Calculated properties

crystal	symmetry	case	functional	remark	highest phonon wavenumber at q = 0 (without LO–TO splitting) [1/cm]	lab value
Sc5CoSb3	#193	-	MACE-MPA-0 (machine-learned potential)	without LO-TO splitting	216	-
Fe3GaP	#221	-	PET-OMat-S (machine-learned potential)	without LO-TO splitting	558	-
HfNbSi2O8	P2	-	SevenNet-l3i5 (machine-learned potential)	without LO-TO splitting	843	-
Ba2SrO3	#164	at 2 GPa	DFT-PBE	without LO-TO splitting	404	-
WGeO4	#166	-	PET-OMat-S (machine-learned potential)	without LO-TO splitting	935	-
YScAlN3	#156	-	DFT-PBEsol	without LO-TO splitting	660	-
GeSn2N4	#11	+5.4% shear strain between [100] and [010]	MACE-MPA-0 (machine-learned potential)	without LO-TO splitting	745	-
Hf3Nb3CN5	#156	-	PET-OMat-S (machine-learned potential)	without LO-TO splitting	617	-
Ba2BiTaO6	#14	-	MACE-MPA-0+D3(BJ) (machine-learned potential)	without LO-TO splitting	728	-
Nb3TiO8	#65	-	SevenNet-0 (machine-learned potential)	without LO-TO splitting	623	-
ordered InP0.5Sb0.5	#115	-	DFT (LDA)	without LO-TO splitting	287	-
wurtzite SiGe	P63mc	-2.25% uniaxial strain along [1-100]	GFN1-xTB (tight binding)	without LO-TO splitting	345	Si0.5Ge0.5 (diamond-type random alloy, Fd-3m): highest zone-centre phonon = 490 cm⁻¹ (film, 300 K, Raman scattering)
MoSe2	-	2D sheet	DFT-PBE	without LO-TO splitting	343	-
NiB	P63/mmc	+3% biaxial strain in the (0001) plane	DFT-PBE	without LO-TO splitting	1183	-
YScInN3	#156	-	SevenNet-l3i5 (machine-learned potential)	without LO-TO splitting	591	-
scheelite SrWO4	-	at 2 GPa	PET-OMAD-S (machine-learned potential)	without LO-TO splitting	912	SrWO4 (I41/a) at ambient pressure: highest zone-centre phonon = 921 cm⁻¹ (room-temperature Raman scattering)
PbGe3	#63	on the lattice of SnGe3	DFT (LDA)	without LO-TO splitting	283	-
LaYOsMg	F-43m	-	PET-MAD-S 1.6 (machine-learned potential)	without LO-TO splitting	252	-
K2PdF4	#139	-	MACE-MPA-0 (machine-learned potential)	without LO-TO splitting	448	-
MgZnO2	P3m1	-	DFT-PBE	without LO-TO splitting	584	-
CdAgCu	#74	-	PET-MAD-S 1.6 (machine-learned potential)	without LO-TO splitting	272	-
TaB	Fm-3m	-	DFT-r2SCAN	without LO-TO splitting	590	-
anatase TiO2	-	+3% biaxial strain in the (001) plane	DFT-PBEsol	without LO-TO splitting	556	unstrained TiO2 (anatase, I41/amd): highest zone-centre phonon = 639 cm⁻¹ (powder, Raman)
Sb2Te3	#166	-	PBE+D3	without LO-TO splitting	162	highest zone-centre phonon = 165 cm⁻¹ (rhombohedral, Raman spectroscopy)
rock-salt HfN	#225	-	PW91	without LO-TO splitting	485	-
tetragonal PbTiO3	-	-0.8% biaxial strain in the (001) plane	DFT-PBE	doubtful: it relaxed to a cell whose proportions differ from the given one's by over 8%; without LO-TO splitting	757	unstrained PbTiO3 (tetragonal perovskite, P4mm): highest zone-centre phonon = 626.8 cm⁻¹ (ceramic, 300 K, unpolarised Raman)
CoNiSnS4	#8	-	MACE-MPA-0 (machine-learned potential)	without LO-TO splitting	370	-
cubic ZnSe	-	-	PBE+D3(BJ)	without LO-TO splitting	209	highest zone-centre phonon = 205 cm⁻¹ (zinc blende, powder, 300 K, Raman scattering)
Ta3Nb4TiC4	#156	-	MACE-MPA-0 (machine-learned potential)	without LO-TO splitting	591	-
rock-salt TiN	#225	+1.5% uniaxial strain along [110], other dimensions held	DFT (LDA)	without LO-TO splitting	551	-
ordered InP0.5As0.5	#115	+1.5% uniaxial strain along [001]	GFN1-xTB (tight binding)	without LO-TO splitting	324	-
Al2PAs	Pm	+0.8% uniaxial strain along [010]	DFT-PBE	without LO-TO splitting	419	-